First-principles data

[HSE06+D3] BI3 (boron iodide) (space group P6_3/m, no. 176), under an applied pressure of 8 GPa: calculated band-gap energy = 2.54 eV
[DFT (LDA)] Zr3Br2Cl4 (space group P3m1, no. 156): calculated band-gap energy = 0.49 eV
[HSE06+D3] face-centered cubic argon, ε_biax = +0.8% in the (111) plane: calculated band-gap energy = 10.18 eV; vs experiment: unstrained Ar (solid, Fm-3m): band gap 14.16 eV
[GFN1-xTB (tight binding)] CSi7 (space group P-4m2, no. 115), +1.5% uniaxial strain parallel to [110]: calculated band-gap energy = 0.00 eV
[DFT-HSE06] Ba3Cu6SiGe2 (space group C2/c): calculated band-gap energy = 0.00 eV
[HSE06+D3(BJ)] Zr4S5Se2Te (space group P3m1, no. 156), under an applied pressure of 8 GPa: calculated band-gap energy = 0.00 eV
[DFT-HSE06] Ruddlesden–Popper Ta2SrK2O7, -1% uniaxial strain parallel to [110]: calculated band-gap energy = 3.63 eV; vs experiment: Ta2SrK2O7 (I4/mmm): optical gap 3.8 eV (roughly, at an unstated temperature, by diffuse reflectance, on a powder)
[HSE03] ordered In0.5Ga0.5Bi (space group P-4m2, no. 115): calculated band-gap energy = 0.00 eV
[PBEsol+DMFT] Zn5FeZr (space group P4/mmm, no. 123): calculated band-gap energy = 0.00 eV
[r²SCAN+D3(BJ)] SnSe2 (space group R-3m), +2% uniaxial strain along [11-20]: calculated band-gap energy = 0.41 eV; vs experiment: unstrained SnSe2 (CdI2 type (C6), P-3m1): band gap 1.0 eV (indirect)
[MVS] HfNbGaC (space group Pm), on the lattice of TaNbGaC: calculated band-gap energy = 0.00 eV
[DFT-HSE06] Pd2Ni3Co3 (space group Pmmm, no. 47): calculated band-gap energy = 0.00 eV
[PBEsol+D3(BJ)] TlKMg2Cs2Te4 (space group Cm, no. 8), +4.5% shear deformation between [100] and [010]: calculated band-gap energy = 1.74 eV
[HSEsol] VNbHf2N4 (space group P-1, no. 2), ordering with P-1 symmetry, 60% of pairs unlike: calculated band-gap energy = 0.00 eV
[GAM] Ru5VNb4 (space group P4/mmm, no. 123): calculated band-gap energy = 0.00 eV
[DFT-HSE06] SnIn3Pd12 (space group P4/mmm, no. 123), at the lattice parameters of Ag12In3Sn: calculated band-gap energy = 0.00 eV
[DFT-HSE06] W2ZrNbC4 (space group P2/m, no. 10): calculated band-gap energy = 0.00 eV
[optB88-vdW] Rb3NbSeTe3 (space group R3m): calculated band-gap energy = 1.13 eV
[LC-ωPBE] SnHgLi2S2Te2 (space group C2, no. 5), +1.8% shear deformation between [010] and [001]: calculated band-gap energy = 6.37 eV
[DFT-r2SCAN] TaGeW2Si2 (space group Amm2, no. 38), under an applied pressure of 5 GPa: calculated band-gap energy = 0.00 eV
[optPBE-vdW] In5AlP3Sb3 (space group P3m1): calculated band-gap energy = 0.00 eV
[r²SCAN+rVV10] Ga4NP2Sb (space group P3m1, no. 156): calculated band-gap energy = 0.00 eV
[MS-PBEl] HgZnSc6N2 (space group R32, no. 155): calculated band-gap energy = 0.00 eV
[DFT-HSE06] Ru3Ge (space group Fm-3m, no. 225), at the lattice parameters of Co3Ge (remark: doubtful): calculated band-gap energy = 0.43 eV